Cr₂V₂C₃ (C2/m) (+1% (001) biaxial strain) was studied in DFT-r2SCAN, where its unit-cell parameter a equals 9.732 Å, its length of lattice vector b equals 2.925 Å, its unit-cell parameter c equals 5.009 Å, its mass per unit volume equals 5.815 g/cc, its average nearest-neighbor distance equals 1.969 Å and its minimum first-shell coordination distance d_min of C equals 1.947 Å. MnLiCs₂H₆ (P-3m1) was studied in DFT-PBEsol, where its unit-cell parameter a equals 6.092 Å, its unit-cell parameter c equals 4.890 Å, its mass per unit volume equals 3.526 g/cc and its average nearest-neighbor distance equals 1.979 Å. Within DFT-PBEsol, Pt3Mn4 (R3) (at 20 GPa) (remark: not the ground state; doubtful: the cells may be in different spin or electronic states, so their differences needn't come from the stated change) is found to have a unit-cell parameter a of 6.744 Å, a unit-cell parameter c of 6.268 Å, a mass per unit volume of 16.24 g/cc, an average nearest-neighbor distance of 2.424 Å, a minimum first-shell coordination distance d_min of Pt of 2.487 Å and a maximum distance from Pt to its first-shell neighbors of 2.701 Å. Co₅WTa₂ (Pmmm) (4 GPa) was studied in DFT-r2SCAN, where its unit-cell parameter a equals 3.602 Å, its length of lattice vector b equals 3.632 Å, its unit-cell parameter c equals 7.562 Å, its mass per unit volume equals 14.10 g/cc, its average nearest-neighbor distance equals 2.536 Å and its minimum first-shell coordination distance d_min of Co equals 2.514 Å. Within DFT-r2SCAN, GaSc₅Te₄ (I4/m) (1 GPa) is found to have a unit-cell parameter a of 9.207 Å, a unit-cell parameter c of 5.784 Å, a mass per unit volume of 5.452 g/cc, an average nearest-neighbor distance of 2.784 Å, a minimum first-shell coordination distance d_min of Ga of 2.664 Å and a maximum distance from Ga to its first-shell neighbors of 2.892 Å. W2MoReSe8 (Imm2) (+2% biaxial strain in the (010) plane) was studied in r2SCAN+D3(BJ), where its unit-cell parameter a equals 3.349 Å, its length of lattice vector b equals 25.79 Å, its unit-cell parameter c equals 5.844 Å, its mass per unit volume equals 8.433 g/cc, its average nearest-neighbor distance equals 2.524 Å and its minimum first-shell coordination distance d_min of Se equals 2.486 Å. Within DFT-r2SCAN, Co₂RhTa (P4/mmm) is found to have a unit-cell parameter a of 3.718 Å, a unit-cell parameter c of 3.671 Å, a mass per unit volume of 13.14 g/cc, an average nearest-neighbor distance of 2.613 Å, a minimum first-shell coordination distance d_min of Co of 2.613 Å and a maximum distance from Co to its first-shell neighbors of 2.629 Å. Te (P3121) (+2.4% uniaxial strain along [0001]) was studied in DFT-HSE06, where its unit-cell parameter a equals 4.572 Å, its unit-cell parameter c equals 5.941 Å, its mass per unit volume equals 5.910 g/cc, its average nearest-neighbor distance equals 2.807 Å, its minimum first-shell coordination distance d_min of Te equals 2.807 Å and its maximum distance from Te to its first-shell neighbors equals 2.807 Å. When unstrained Te (A8, P3121) is measured, a = 4.45, c = 5.88 Å. When unstrained Te (hexagonal (trigonal symmetry), P3121) is measured, the density is 6.24 g/cm³ (298 K). C₂H₄N₄ (P2₁/c) (0.5 GPa) was studied in r2SCAN+D3(BJ), where its unit-cell parameter a equals 3.590 Å, its length of lattice vector b equals 12.02 Å, its unit-cell parameter c equals 9.151 Å, its mass per unit volume equals 1.415 g/cc, its average nearest-neighbor distance equals 1.112 Å and its minimum first-shell coordination distance d_min of H equals 1.026 Å. In experiments on C2H4N4 (P21/c), a = 3.787, b = 12.409, c = 9.118 Å (single crystal, 200 K, single-crystal X-ray diffraction, on the paper's own axes). InCrTe₄ (P2/m) was studied in DFT-PBEsol, where its unit-cell parameter a equals 5.731 Å, its length of lattice vector b equals 3.864 Å, its unit-cell parameter c equals 7.466 Å, its mass per unit volume equals 6.869 g/cc, its average nearest-neighbor distance equals 2.701 Å and its conventional-cell β equals 98.01 deg. Within DFT-r2SCAN, GaIn₇Sb₅As₃ (P3m1) (2 GPa) is found to have a unit-cell parameter a of 4.415 Å, a unit-cell parameter c of 29.19 Å, a mass per unit volume of 5.753 g/cc, an average nearest-neighbor distance of 2.681 Å, a minimum first-shell coordination distance d_min of Ga of 2.629 Å and a maximum distance from Ga to its first-shell neighbors of 2.644 Å. Sn2H2Cl4 (P21/c) (-1% biaxial strain in the (001) plane) was studied in r2SCAN+rVV10, where its unit-cell parameter a equals 7.459 Å, its length of lattice vector b equals 6.120 Å, its unit-cell parameter c equals 8.950 Å, its mass per unit volume equals 3.235 g/cc, its average nearest-neighbor distance equals 2.022 Å and its minimum first-shell coordination distance d_min of Cl equals 2.335 Å. Within DFT-PBEsol, Ni₂Co₂Fe (R3m) (-1.5% (0001) biaxial strain) is found to have a unit-cell parameter a of 2.413 Å, a unit-cell parameter c of 30.60 Å, a mass per unit volume of 9.396 g/cc, an average nearest-neighbor distance of 2.413 Å, a minimum first-shell coordination distance d_min of Fe of 2.413 Å and a maximum distance from Fe to its first-shell neighbors of 2.495 Å. Within DFT-r2SCAN, Ca2IrZnC (P4/mmm) (at 15 GPa) is found to have a unit-cell parameter a of 4.763 Å, a unit-cell parameter c of 3.774 Å, a mass per unit volume of 6.784 g/cc, an average nearest-neighbor distance of 2.315 Å, a minimum first-shell coordination distance d_min of Ir of 1.887 Å and a maximum distance from Ir to its first-shell neighbors of 1.887 Å. Within DFT-PBEsol, Zn₄FeHf (F-43m) is found to have a unit-cell parameter a of 6.905 Å, a mass per unit volume of 10.00 g/cc and an average nearest-neighbor distance of 2.573 Å. Within DFT-r2SCAN, In₄SeS (Amm2) (+0.5% (001) biaxial strain) is found to have a unit-cell parameter a of 6.059 Å, a length of lattice vector b of 4.058 Å, a unit-cell parameter c of 12.69 Å, a mass per unit volume of 6.072 g/cc, an average nearest-neighbor distance of 2.826 Å and a minimum first-shell coordination distance d_min of In of 2.784 Å.